{"formula": "Pd9InSb2", "sg": "P-3m1", "xc": "MACE-MPA-0 (machine-learned potential)", "formation energy from the elements [eV atom⁻¹]": -0.43}
{"formula": "LiCa2SbO", "sg": "P4/mmm", "xc": "PBEsol+D3", "bulk modulus B [GPa]": 64}
{"formula": "ordered Sn0.25Si0.75", "sg": "P-3m1", "case": "6 GPa", "xc": "DFT-HSE06", "calculated band gap E_g [eV]": 0.34}
{"formula": "BaNiZnF6", "sg": "P312", "xc": "LDA+U", "largest atomic spin magnetic moment [μ_B]": 1.815}
{"formula": "Hf3Fe2Ni", "sg": "P4/mmm", "xc": "MACE-MPA-0 (machine-learned potential)", "elastic modulus C44 [GPa]": 53.49, "ν_VRH": 0.302, "longitudinal wave velocity of the polycrystalline aggregate [km s⁻¹]": 4.146, "polycrystalline shear wave velocity [km s⁻¹]": 2.209, "Debye temperature Θ_D from the average sound velocity [K]": 294.0}
{"formula": "LiSr2NTe", "sg": "P4/mmm", "xc": "TPSS", "calculated lowest direct bandgap [eV]": 0.167}
{"formula": "lithium niobite (LiNbO2)", "case": "-1% biaxial strain parallel to (10-10)", "xc": "HISS", "average volume per atom [Å^3/atom]": 9.2, "observed": "unstrained LiNbO2 (P63/mmc): volume = 9.66 Å³/atom (diffraction)"}
{"formula": "Ir2Cu2Pd", "sg": "C2/m", "xc": "DFT-HSE06", "calculated band gap E_g [eV]": 0.00}
{"formula": "CaMg5As4", "sg": "P-3m1", "xc": "DFT-HSE06", "unit-cell edge length a [Å]": 4.310, "c-axis lattice parameter [Å]": 13.84, "crystal density [g/cm^3]": 3.440, "avg. NN distance r_NN [Å]": 2.699, "d_min(Ca–first shell) [Å]": 3.069, "longest Ca bond length in the first coordination shell [Å]": 3.069}
{"formula": "Zn3CdO2Se2", "sg": "C2", "xc": "mTASK", "reciprocal of the direction-averaged inverse hole effective mass [m₀]": 1.660}
{"formula": "Y2In3Ga3N8", "sg": "P3m1", "xc": "TASK", "conduction-band effective mass [m₀]": 0.21}
{"formula": "K2Na2Cd4BiAs3", "sg": "I4mm", "xc": "PET-OMat-S (machine-learned potential)", "average volume per atom [Å^3/atom]": 28.6}
{"formula": "chalcopyrite ZnGeAs2", "case": "-3% uniaxial deformation along [100]", "xc": "SevenNet-0 (machine-learned potential)", "remark": "without LO-TO splitting", "highest Γ-point phonon frequency [cm^-1]": 227, "observed": "unstrained ZnGeAs2 (I-42d): highest zone-centre phonon = 276 cm⁻¹ (room-temperature micro-Raman)"}
{"formula": "SrAl2O4", "sg": "C2", "case": "+1.5% biaxial strain parallel to (010)", "xc": "DFT-HSE06", "calculated lowest direct bandgap [eV]": 5.953, "observed": "unstrained SrAl2O4 (P21): optical gap = 6.5 eV (onset of fundamental absorption in VUV spectra)"}
{"formula": "Ta3Co", "sg": "P4/mmm", "xc": "SOGGA", "remark": "without LO-TO splitting", "highest Γ-point phonon frequency [cm^-1]": 206}
{"formula": "CaPtSiN", "sg": "P4/nmm", "xc": "MS-PBEl", "formation energy from the elements [eV atom⁻¹]": -1.02}